Simulation summary

| formula | space group | system | functional | remark | result | experiment |
|---|---|---|---|---|---|---|
| VBiAl2O6 | R3 | - | PET-OMat-S (machine-learned potential) | - | volume 10.6 Å³/atom | - |
| CsLuHf2O6 | Amm2 | at 1.5 GPa | MACE-MPA-0+D3(BJ) (machine-learned potential) | - | volume 14.1 Å³/atom | - |
| Mg2SnZnO4 | I4mm | - | HSE06 hybrid DFT | - | calculated band gap 2.73 eV | - |
| 4H-zinc(II) sulfide | - | under biaxial strain of -0.8% in the (0001) plane | PET-MAD-S 1.6 (machine-learned potential) | - | volume 19.4 Å³/atom | unstrained ZnS (4-layer polytype, P63mc): volume = 19.81 Å³/atom (diffraction) |
| Cd4S3Se | R3m | +1% biaxial strain in the (0001) plane | PBE+D3(BJ) | - | hole mass (harmonic mean over directions) 0.304 m_e | - |
| MoSTe | R3m | under biaxial strain of -2.4% in the (0001) plane | r²SCAN+D3(BJ) | without LO-TO splitting | highest zone-center phonon 428 cm-1 | - |
| ordered Ge0.25Si0.75O2 | C2 | uniaxial strain ε = -1% along [010] | optB88-vdW | - | volume 13.8 Å³/atom | - |
| FeLiCs4Br8 | P4/mmm | under biaxial strain of +3% in the (001) plane | DFT (PBEsol) | - | lattice constant a 8.212 Å; lattice constant c 9.152 Å; density 3.319 g/cm³; mean distance to the nearest neighbour 2.795 Å; shortest distance from Fe to its first shell of neighbours 2.341 Å; longest distance from Fe to its first shell of neighbours 2.341 Å | - |
| ordered Zn0.5Cd0.5Te | P4/mmm | - | DFT (PBE) | - | formation energy -0.19 eV/atom | - |
| Ti2Si3C5 | P3m1 | - | SCAN | doubtful: it includes the strain energy of another functional's geometry | formation energy -0.26 eV/atom | - |
| GaAgSSe | P-6m2 | - | r²SCAN+D4+SOC | - | formation energy -0.18 eV/atom | - |
| Fe2BiTiO6 | R3 | under biaxial strain of -2% in the (0001) plane | DFT (PBEsol) | - | magnetic moment 0.02 μB/atom | - |
| CuAgZr4 | C2/m | under biaxial strain of +1.5% in the (010) plane | r2SCAN meta-GGA | - | density of states within about 0.2 eV of the Fermi level 0.602 states/eV per atom; energy relative to the unstrained cell 4.830 meV/atom; mean in-plane stress, positive in tension 2.599 GPa | - |
| ordered Ca0.5Ba0.5ZrO3 | P4/mmm | - | DFT (PBEsol) | - | calculated band gap 3.19 eV | - |
| CsCl-type AuTi | - | - | TPSS | - | magnetic moment 0.50 μB/atom | - |
| Co3Ni2Si10 | C2/m | +2.25% shear strain between [100] and [010] | DFT (PBE) | - | calculated band gap 0.00 eV | - |